We ran Stillinger-Weber (force field) on ordered CdSe₀.₆Te₀.₄ (space group Imm2) and found that its lowest optical phonon at the zone centre (negative if imaginary) is 51.88 cm⁻¹.

We ran Stillinger-Weber (force field) on ordered Cd₀.₄Zn₀.₆S₀.₄Te₀.₆ (space group R3m) (+0.8% biaxial strain in the (0001) plane) and found that its lowest optical phonon at the zone centre (negative if imaginary) is 36.36 cm⁻¹.

When Cd₂TlPN₄ (space group Pmn2₁) is calculated with DFT (PBEsol), the lowest optical phonon at the zone centre (negative if imaginary) is 67.45 cm⁻¹.

When RbYIn2F6 (space group R3) (at 3 GPa) is calculated with PET-OMat-S (machine-learned potential), the lowest optical phonon at the zone centre (negative if imaginary) is 31.20 cm⁻¹.

When ordered Cs₁.₅Rb₀.₅AuAs (space group Pm) is calculated with MACE-MPA-0 (machine-learned potential) (remark: doubtful: it relaxed to a cell whose proportions differ from the given one's by over 8%), the lowest optical phonon at the zone centre (negative if imaginary) is 17.99 cm⁻¹.

When rutile TiO2 (space group P42/mnm) is calculated with MACE-MPA-0 (machine-learned potential), the lowest optical phonon at the zone centre (negative if imaginary) is -111.3 cm⁻¹.

When rhombohedral LaAlO3 (space group R-3c) (-4.5% biaxial strain in the (0001) plane, other dimensions held) is calculated with r2SCAN meta-GGA, the lowest optical phonon at the zone centre (negative if imaginary) is 185.4 cm⁻¹, the mean electronic relative permittivity is 4.465, the long-wavelength refractive index (mean over directions) is 2.113 and the birefringence (extraordinary less ordinary index) is -0.002. When unstrained LaAlO3 (R-3c) is measured, the refractive index is 2 (at 1240 nm, spectroscopic ellipsometry). When unstrained LaAlO3 (perovskite, R-3c) is measured, the electronic permittivity is 4.51 (single crystal, FTIR reflectivity with factorized TO-LO fit).

When Ca₂PI (space group P3̄m1) is calculated with DFT (PBEsol), the lowest optical phonon at the zone centre (negative if imaginary) is 17.83 cm⁻¹, the mean electronic relative permittivity is 6.204 and the long-wavelength refractive index (mean over directions) is 2.491.